Calculated properties

With optB88-vdW, we obtain for gallium arsenide a calculated minimum vertical gap between the valence and conduction bands of 0.06 eV. As measured, it has a band gap of 1.42 eV (300 K, bulk).

Calculations on trigonal magnesium bromide (P-3m1, No. 164) with vdW-DF3-opt2 yield an enthalpy of formation of -1.54 eV atom⁻¹. Measurements on it find a formation enthalpy of -524 kJ/mol, or -1.81 eV/atom (CdI2 type).

Calculations on K4Ge(P2S6)2 (C2/c) with r²SCANh yield an enthalpy of formation of -0.81 eV atom⁻¹.

With rev-vdW-DF2, we obtain for jadarite (B3HLiNaO8Si) an orientation-averaged shear modulus G of 36.4 GPa, an isotropic modulus of elasticity E of 90.3 GPa, a ν_iso of 0.240, an elastic stiffness c11 of 122 GPa, an elastic stiffness c12 of 29.8 GPa and an elastic stiffness c13 of 14.1 GPa.

Calculations on AlCl3 (C2/m) with r²SCAN+D3 yield an atomic volume of 22.2 Å^3/atom. In experiments on AlCl3 (C2/m), the volume is 22.09 Å³/atom (diffraction).

Calculations on Cs2Ag2TiS4 (P42/mcm) (on the r2SCAN+rVV10 structure) with evGW0 yield a calculated energy band gap of 3.17 eV. When it is measured, the band gap is 2.44 eV (optical absorption).

With GGA-PBE, we obtain for tetragonal uranium diarsenide (P4/nmm, No. 129) a lattice constant a of 3.967 Å and a unit-cell edge length c of 8.075 Å. In the lab, UAs2 (P4/nmm) shows a = 3.954, c = 8.116 Å (Cu2Sb type (C38), X-ray powder diffraction).

Calculations on germanium (on the r2SCAN structure) with r²SCAN0 yield a calculated energy band gap of 1.47 eV.